r2SCAN run on Hf2MnRu (Fm-3m) finished: density ρ = 13.08 g/cm3, nearest-neighbor distance averaged over all atoms = 2.766 Å, a = 6.387 Å, ⟨d⟩ from the Hf site to its 8 NNs = 2.766 Å
GW (G0W0@r²SCAN) run on BaNb2O6 (C2/m), -2.4% uniaxial strain along [001] finished: calculated E_gap = 5.42 eV [measured: unstrained BaNb2O6 (C2221): band gap 3.84 eV (powder, diffuse reflectance)]
sX-LDA run on BaHfN2 (No. 129) finished: calculated smallest direct gap = 1.799 eV [measured: smallest direct gap 2.18 eV (298 K, diffuse reflectance)]
HSE06 run on Cs3HO4Se (No. 215), constrained to the Cs3SO4H lattice (remark: without LO-TO splitting) finished: highest-frequency Γ mode without LO–TO splitting = 882 cm^-1
SOGGA11 run on TiPO4 (Cmcm) finished: volume per atom = 11.4 Å³ per atom [measured: volume 11.09 Å³/atom (diffraction)]
MVS run on HfN2Zn (No. 141) finished: calculated E_gap = 1.70 eV
r2SCAN run on CoCr2 (No. 227), -1.5% isotropic strain within the (111) plane finished: volume per atom = 11.0 Å³ per atom
HSE12s run on LaReSi2 (No. 63), constrained to the LaMnSi2 lattice finished: calculated E_gap = 0.00 eV